Computed values

Compound	Symmetry	Case	Theory	Calculated band-gap energy [eV]	experimental value
In3Ga2N4As	R3m	+0.75% uniaxial strain along [0001]	r2SCAN+SOC	0.00	-
monoclinic Sr2AuBiO6	C2/m	+1.6% biaxial strain in the (010) plane	HISS	3.61	-
rhombohedral Na3TeO3F3	R3	-	DFT-r2SCAN	3.36	-
orthorhombic Sc2S2Te	Immm	+4.5% biaxial strain in the (100) plane, other dimensions held	GW (G0W0 from HSE06)	2.20	-
rhombohedral LiIBr2	R-3m	-	DD-RSH-CAM	2.47	-
orthorhombic Ta2NbWRu2	Cmmm	at 20 GPa	HSEsol	0.00	-
NbO2F	Imma	-	HISS	4.21	NbO2F (alloy, Pm-3m): band gap 3.1 eV (diffuse reflectance)
Ag4TeS7	P1	+1.2% biaxial strain in the (001) plane	r2SCAN+SOC	1.55	-
tetragonal tungsten trioxide	P4/nmm	+4.5% shear strain between [001] and [110]	DFT-HSE06	1.76	unstrained WO3 (P21/c): band gap 2.6 eV (bulk)
rhombohedral lanthanum aluminate	R-3c	-	GW (G0W0 from HSE06)	5.69	band gap 5.6 eV (perovskite)
CdAs2	I4122	at 1.5 GPa	DFT-PBEsol	0.24	CdAs2 (tetragonal, I4122) at ambient pressure: band gap 1.0 eV
orthorhombic Li4CuNBrCl	Imm2	+0.5% biaxial strain in the (010) plane	DSH	3.86	-
monoclinic Mn6Bi3SeS2	C2/m	-	HSEsol	0.00	-
orthorhombic TiMo2TaSi4	Pmm2	-1.5% uniaxial strain along [010]	MS1	0.00	-
rhombohedral ordered GeS0.25Se0.25Te0.5	R3m	at 3 GPa	sX-LDA	0.45	-
monoclinic ordered ZnSnAs1.5Sb0.5	C2	-2.4% biaxial strain in the (001) plane, other dimensions held	DFT-HSE06	0.65	-